{"compound": "ScNbO₄ (scandium niobate)", "space_group": "No. 12", "system": "(001) in-plane biaxial strain of +2.4%", "lab value": "unstrained ScNbO4 (monoclinic wolframite-type, P2/c): band gap = 4.8 eV (powder, UV-vis diffuse reflectance)", "method": "DFT-LDA", "theoretical bandgap [eV]": 3.16}
{"compound": "Sn₄SiGe₅", "space_group": "No. 160", "system": "P = 2 GPa", "method": "GGA-PBEsol", "theoretical bandgap [eV]": 0.00}
{"compound": "Cu₂MnSnTeSe₃", "space_group": "No. 8", "method": "HSE", "remark": "doubtful", "theoretical bandgap [eV]": 0.70}
{"compound": "SiC", "space_group": "Pnnm", "system": "at 6 GPa", "lab value": "SiC (6H, P63mc) at ambient pressure: band gap = 2.86 eV (300 K)", "method": "GGA-PBEsol", "remark": "doubtful: the gap is so narrow that the bands may be crossed or inverted", "theoretical bandgap [eV]": 0.09}
{"compound": "Sc₂TiS₄", "space_group": "No. 65", "method": "HSE12s", "theoretical bandgap [eV]": 0.00}
{"compound": "La₂TaNbSe₈", "space_group": "No. 5", "system": "fixed Lu₂TaNbSe₈ cell", "method": "HSE", "theoretical bandgap [eV]": 0.50}
{"compound": "SrVNO₂", "space_group": "No. 99", "method": "r²SCAN", "theoretical bandgap [eV]": 1.17}
{"compound": "rhombohedral barium titanate", "lab value": "BaTiO3 (P4mm): band gap = 3.3 eV (n-type)", "method": "SCAN0", "theoretical bandgap [eV]": 4.85}
{"compound": "SnSi₃", "space_group": "No. 166", "method": "HSE12s", "theoretical bandgap [eV]": 0.62}
{"compound": "ZrMn₂O₆", "space_group": "No. 162", "method": "r2SCAN+rVV10", "remark": "not the ground state", "theoretical bandgap [eV]": 2.18}
{"compound": "LiInO2", "space_group": "P3m1", "lab value": "LiInO2 (I41/amd): optical gap = 4.0 eV (from a Tauc plot, at an unstated temperature, by diffuse reflectance, on a powder)", "method": "HSE", "theoretical bandgap [eV]": 3.92}
{"compound": "NaLi₇O₄", "space_group": "No. 44", "method": "HSE", "theoretical bandgap [eV]": 4.58}
{"compound": "NaGaS₂", "space_group": "No. 164", "method": "GW (G0W0 from HSE06)", "theoretical bandgap [eV]": 3.19}
{"compound": "In2Ga2P3Bi", "space_group": "R3m", "method": "AM05", "theoretical bandgap [eV]": 0.00}
{"compound": "Sr2Pt2Cd", "space_group": "Immm", "method": "SCAN", "theoretical bandgap [eV]": 0.00}
{"compound": "Sn₃GeS₂Se₆", "space_group": "No. 6", "method": "r2SCAN+D3(BJ)", "theoretical bandgap [eV]": 0.49}
{"compound": "NbAg2Au2", "space_group": "Cm", "method": "HSE", "theoretical bandgap [eV]": 0.00}
{"compound": "HfPdSi", "space_group": "Pnma", "method": "sX-LDA", "theoretical bandgap [eV]": 0.00}
{"compound": "ScHfNi", "space_group": "No. 129", "method": "LDA (VWN)", "theoretical bandgap [eV]": 0.00}
{"compound": "IBr (iodine monobromide)", "space_group": "No. 14", "system": "P = 4 GPa", "method": "DD-r2SCANH", "theoretical bandgap [eV]": 1.62}
{"compound": "Zr3PdPt2Zn3In3", "space_group": "Imm2", "system": "at 10 GPa", "method": "HSE", "theoretical bandgap [eV]": 0.00}
{"compound": "TaAu₂", "space_group": "No. 194", "system": "fixed TaRh₂ cell", "method": "DFT-LDA", "theoretical bandgap [eV]": 0.00}
{"compound": "SrCaCu₂", "space_group": "No. 38", "method": "HSE", "theoretical bandgap [eV]": 0.00}
{"compound": "cubic rubidium calcium bromide", "method": "M06-SX", "theoretical bandgap [eV]": 5.37}
{"compound": "beta-gallium oxide", "system": "(100) in-plane biaxial strain of -1.2%", "lab value": "unstrained Ga2O3 (C2/m): band gap = 4.8 eV (approximate)", "method": "B3PW91", "theoretical bandgap [eV]": 4.49}
{"compound": "MgZn3O4", "space_group": "P-4m2", "lab value": "Mg0.25Zn0.75O (alloy, wurtzite, P63mc): band gap = 3.8 eV (film, 300 K, optical absorption)", "method": "GW (G0W0 from HSE06)", "theoretical bandgap [eV]": 3.75}
{"compound": "CrCuTe₄", "space_group": "No. 10", "system": "(100) in-plane biaxial strain of -1.5%", "method": "HSE", "theoretical bandgap [eV]": 0.00}
{"compound": "CdIn2SiP4", "space_group": "I-42m", "method": "mBEEF", "theoretical bandgap [eV]": 1.83}
{"compound": "Ni₆GeAs", "space_group": "No. 123", "method": "HSE12s", "theoretical bandgap [eV]": 0.00}
{"compound": "SrMg₂As₂O₈", "space_group": "No. 148", "method": "DSH", "theoretical bandgap [eV]": 7.66}
{"compound": "Al₂PSb", "space_group": "No. 26", "method": "HSE", "theoretical bandgap [eV]": 1.46}
{"compound": "ScInN₂", "space_group": "No. 156", "method": "DFT-LDA", "theoretical bandgap [eV]": 1.62}